compound  symmetry  case  method  remark  result  expt.
YAsTe  P4/nmm  at 1.5 GPa  PBEsol  -  lattice parameter along the a axis 3.997 Å; unit-cell edge length c 8.868 Å; mass density 6.831 g/cc; mean NN distance 2.954 Å; shortest As–neighbor distance in the first coordination shell 2.826 Å; maximum distance from As to its first-shell neighbors 3.006 Å  -
AlAgTe2  No. 122  -  PET-MAD-S 1.6 (machine-learned potential)  -  volume 30.7 Å^3/atom  volume 29.31 Å³/atom (diffraction)
MoOBr2I2  C2/m  -0.75% biaxial strain in the (001) plane  HSE06  -  D(E) averaged from about 0.2 eV below to about 0.2 eV above E_F 0.159 states/eV per atom  -
ZrTi2Se6  R-3  +1.5% biaxial strain in the (0001) plane  rVV10  -  D(E) averaged from about 0.2 eV below to about 0.2 eV above E_F 0.274 states/eV per atom; elastic strain energy 3.660 meV/atom; direction-averaged in-plane stress σ_ip (positive for tension) 1.646 GPa  -
SnCuPdPt  No. 119  -  LDA  -  D(E) averaged from about 0.2 eV below to about 0.2 eV above E_F 0.306 states/eV per atom; average Fermi velocity 8.465 10⁵ m/s  -
CdZn3Mg2S2Se4  No. 1  under biaxial strain of -1.5% in the (100) plane  EV93  -  calculated band-gap energy 2.51 eV  -
Pt2SiGe2  No. 8  -  r2SCAN  without LO-TO splitting  top zone-centre optical mode 394 1/cm  -
Ni3PdIn4  Im-3m  -  LDA  -  formation enthalpy -0.24 eV per atom  -
Zn2MgSr  No. 160  -  optPBE-vdW  -  volume 26.0 Å^3/atom  -
Al2PdCuZr2  No. 12  -  PBEsol  -  magnetic moment 0.16 Bohr magnetons per atom  -
HgPb3S3Se  R3m  -  r2SCAN  -  mass density 8.037 g/cc; mean NN distance 2.926 Å; lattice parameter along the a axis 4.193 Å; unit-cell edge length c 40.60 Å; avg. NN distance at the Hg site (6 neighbors) 2.828 Å  -
HfY2P3  No. 164  -  PBEsol  -  in-plane ρλ product 18.39 10⁻¹⁶ Ω m²; ρλ figure of merit for c-axis transport 34.75 10⁻¹⁶ Ω m²; Poisson's ratio (Voigt–Reuss–Hill average) 0.227; isotropic aggregate V_P 5.828 km s⁻¹; aggregate shear-wave velocity V_S 3.462 km s⁻¹; Debye characteristic temperature from elastic data 419.0 K  -
CdCaF4  No. 59  superlattice with 2/2 periodicity  AK13  -  conduction-band effective mass 0.86 mₑ  -
SrCaMgTeO6  Cm  -  r²SCAN+D3(BJ)-ATM  -  conduction-band effective mass 0.51 mₑ  -
ordered Mg1.5Zn0.5Si  No. 224  -  PET-OMat-S (machine-learned potential)  -  bulk elastic modulus 58 GPa  -
AlInS3  No. 160  under biaxial strain of +1.5% in the (0001) plane  r²SCAN+D3(BJ)  -  elastic strain energy 4.315 meV/atom; direction-averaged in-plane stress σ_ip (positive for tension) 2.111 GPa  -